According to r2SCAN meta-GGA, C2PTa4Zn (space group P-6m2) has a DOS near EF (about ±0.2 eV) of 0.311 states/eV per atom.

At the r2SCAN meta-GGA level, Mo2N5Nb3 (space group P-6m2) shows an ab-plane electron-phonon resistivity at 300 K of 84.66 uOhm cm, a phonon resistivity ρph parallel to c at T = 300 K of 149.6 uOhm cm, an EPC constant λ of 1.778 and an average distance an electron travels between collisions at 300 K of 2.305 nm.

At the r2SCAN+rVV10 level, Al5PAsSb3 (space group R3m) shows an effective mass of electrons of 0.17 mₑ.

At the DSH level, Li3TaO4 (trilithium tantalate) (space group C2/m) (+2% biaxial strain in the (001) plane) shows a calculated lowest direct band-gap energy E_dir of 5.825 eV. When unstrained Li3TaO4 (alloy, Fm-3m) is measured, the smallest direct gap is 4.95 eV (diffuse reflectance).